Computed values

Si in C2/m by PET-OMat-S (machine-learned potential) (remark: without LO-TO splitting) → highest phonon wavenumber at q = 0 (without LO–TO splitting) 522 cm⁻¹ [expt.: Si (diamond cubic, Fd-3m): highest zone-centre phonon 520 cm⁻¹ (single crystal, micro-Raman)]
alpha-cristobalite SiO₂ in P4₁2₁2, ε_[100] = +1.2%, uniaxial by PBEsol (remark: without LO-TO splitting) → highest phonon wavenumber at q = 0 (without LO–TO splitting) 1191 cm⁻¹ [expt.: unstrained SiO2 (P41212): highest zone-centre phonon 1196 cm⁻¹ (powder, infrared spectroscopy)]